Computed values

ordered Ga0.5Al1.5NP (P3m1), +3% (0001) biaxial strain | DFT (r2SCAN) (remark: without LO-TO splitting) | top optical phonon 706 cm-1
CaHfGeO5 (C2/c), +2% biaxial strain in the (001) plane | hybrid DFT (HSE06) | calculated smallest direct gap 5.503 eV
ThOsH6 (R-3m), +3% biaxial strain in the (10-10) plane | r2SCAN+rVV10 | energy relative to the unstrained cell 9.886 meV/atom | mean in-plane stress, positive in tension 5.855 GPa
Ga2O3 (Ia-3) | SevenNet-l3i5 (machine-learned potential) | volume 10.4 Å³/atom; vs lab value: Ga2O3 (C2/m): volume 10.44 Å³/atom (273 K, diffraction)